{"formula": "SiSn", "sg": "P-6m2", "case": "under biaxial strain of -1.6% in the (0001) plane", "xc": "r²SCAN", "lattice constant a [Å]": 4.164, "c [Å]": 7.032, "ρ [g cm⁻³]": 4.617, "⟨dNN⟩ [Å]": 2.468, "shortest bond length from Si to its first coordination sphere [Å]": 2.362, "longest Si bond length in the first coordination shell [Å]": 2.574}
{"formula": "LiAlGe", "sg": "I41md", "xc": "GGA-PBEsol", "density of states within about 0.2 eV of the Fermi energy [states/eV per atom]": 0.339, "orientationally averaged unscreened plasma frequency [eV]": 4.661, "Drude plasma frequency for light polarized in the basal plane [eV]": 5.188, "Drude plasma frequency for light polarized along c [eV]": 3.368, "(ρλ)_avg over directions [10⁻¹⁶ Ω m²]": 16.27, "ρ0λ within the basal plane [10⁻¹⁶ Ω m²]": 13.78}
{"formula": "RuAu", "sg": "P-6m2", "xc": "r²SCAN", "remark": "without LO-TO splitting", "top zone-centre optical mode [cm-1]": 201}
{"formula": "TiSiC2", "sg": "R3m", "case": "under biaxial strain of +0.75% in the (0001) plane", "xc": "GGA-PBE", "calculated min. direct gap [eV]": 1.390}
{"formula": "hexagonal La2O3", "sg": "P-3m1", "case": "-1% uniaxial deformation along [11-20]", "xc": "HSE06@PBE", "calculated min. direct gap [eV]": 5.830, "expt.": "La2O3 (C-form, Ia-3): optical gap 5.6 eV (film, onset of strong absorption, UV absorption edge)"}
{"formula": "Ta", "sg": "Im-3m", "case": "+3% biaxial strain in the (001) plane", "xc": "r²SCAN", "ρ0λ within the basal plane [10⁻¹⁶ Ω m²]": 4.829, "ρ0 × λ (∥ c) [10⁻¹⁶ Ω m²]": 3.981, "mean biaxial stress (tension positive) [GPa]": 6.189}
{"formula": "antifluorite Rb2Se", "sg": "Fm-3m", "case": "-2.25% biaxial strain in the (001) plane", "xc": "DFT-LDA", "remark": "doubtful", "reciprocal of the direction-averaged inverse hole effective mass [m_0]": 2.087}
{"formula": "zinc-blende SiGe", "sg": "F-43m", "case": "+1% biaxial strain in the (001) plane", "xc": "PET-OMat-S (machine-learned potential)", "energy difference ΔE with respect to the unstrained lattice [meV atom⁻¹]": 1.652, "mean biaxial stress (tension positive) [GPa]": 1.273}
{"formula": "NbRuRhCu", "sg": "P4mm", "xc": "GGA-PBEsol", "bulk modulus B [GPa]": 245}
{"formula": "half-Heusler ScNiSb", "sg": "F-43m", "case": "at 7.5 GPa", "xc": "GGA-PBEsol", "lowest q = 0 optical phonon frequency ν_opt (minus sign if imaginary) [cm-1]": 226.3, "κl,avg (300 K) [W/mK]": 22.09, "direction-averaged lattice contribution to the thermal conductivity at 300 K with every element isotopically pure [W/mK]": 22.96, "expt.": "ScNiSb (F-43m) at ambient pressure: thermal conductivity 8.1 W/(m K) (295 K, measured total)"}
{"formula": "zinc-blende CdTe", "xc": "PBE+D3", "CBM effective mass [m_0]": 0.06, "expt.": "electron mass 0.096 m_e (cubic)"}
{"formula": "MgTiSe3", "sg": "R-3", "xc": "PET-OMAD-S (machine-learned potential)", "Voigt–Reuss–Hill shear modulus [GPa]": 25.64, "E_VRH [GPa]": 67.60, "c11 [GPa]": 96.00, "c12 [GPa]": 44.85, "c13 [GPa]": 45.64, "c33 [GPa]": 93.55}
{"formula": "α-Sn", "sg": "Fd-3m", "case": "under biaxial strain of -3% in the (001) plane", "xc": "MACE-MPA-0 (machine-learned potential)", "lowest q = 0 optical phonon frequency ν_opt (minus sign if imaginary) [cm-1]": 156.5}
{"formula": "B19 AuCd", "xc": "AM05", "calculated VBM–CBM gap [eV]": 0.00}
{"formula": "face-centered cubic Al", "case": "pressure: 9 GPa", "xc": "PET-OMat-S (machine-learned potential)", "cell volume per atom [Å³ per atom]": 15.0, "expt.": "Al (Fm-3m) at ambient pressure: volume 16.41 Å³/atom (diffraction)"}
{"formula": "Ti2Ga", "sg": "P6_3/mmc", "case": "(0001) biaxial strain, ε∥ = -4.5%, ε⊥ = 0", "xc": "DFT-LDA", "density of states within about 0.2 eV of the Fermi energy [states/eV per atom]": 0.905, "energy difference ΔE with respect to the unstrained lattice [meV atom⁻¹]": 78.74, "mean biaxial stress (tension positive) [GPa]": -20.94}
{"formula": "zinc-blende AlP", "xc": "GGA-PBE", "ΔHf [eV/atom]": -0.68, "expt.": "formation enthalpy -166.6 kJ/mol (sphalerite)"}
{"formula": "half-Heusler MgCuBi", "sg": "F-43m", "xc": "GGA-PBEsol", "density of states within about 0.2 eV of the Fermi energy [states/eV per atom]": 0.189, "⟨vF⟩ [10⁵ m/s]": 8.042, "Voigt–Reuss–Hill shear modulus [GPa]": 31.92, "E_VRH [GPa]": 82.22, "c11 [GPa]": 101.5, "c12 [GPa]": 46.26}
{"formula": "Na2PtH4", "sg": "I4/mmm", "case": "under biaxial strain of -1% in the (001) plane", "xc": "GGA-PBEsol", "cell volume per atom [Å³ per atom]": 12.6, "expt.": "unstrained Na2PtH4 (I4/mmm): volume 13.49 Å³/atom (diffraction)"}
{"formula": "NbTaC2", "sg": "R-3m", "xc": "DFT-LDA", "calculated VBM–CBM gap [eV]": 0.00}
{"formula": "fcc Pt", "case": "under biaxial strain of +3% in the (001) plane", "xc": "GGA-PBEsol", "density of states within about 0.2 eV of the Fermi energy [states/eV per atom]": 1.753, "⟨vF⟩ [10⁵ m/s]": 4.235, "orientationally averaged unscreened plasma frequency [eV]": 8.814, "Drude plasma frequency for light polarized in the basal plane [eV]": 8.769, "Drude plasma frequency for light polarized along c [eV]": 8.902, "(ρλ)_avg over directions [10⁻¹⁶ Ω m²]": 3.590, "expt.": "unstrained Pt (Fm-3m): plasma energy 5.1 eV, plasma energy 5.15 eV (Drude fit by eye to infrared optical constants); unstrained Pt (fcc, Fm-3m): plasma energy 5.15 eV (optical)"}
{"formula": "ZrSi2", "sg": "Fddd", "xc": "r²SCAN", "cell volume per atom [Å³ per atom]": 16.6, "expt.": "ZrSi2 (Cmcm): volume 16.79 Å³/atom (diffraction)"}
{"formula": "ScYGaN3", "sg": "P3m1", "xc": "PET-OMat-S+D3(BJ) (machine-learned potential)", "cell volume per atom [Å³ per atom]": 11.7}
{"formula": "Cu3In2GaO6", "sg": "C2/m", "xc": "DFT-LDA", "remark": "doubtful", "reciprocal of the direction-averaged inverse hole effective mass [m_0]": 4.488}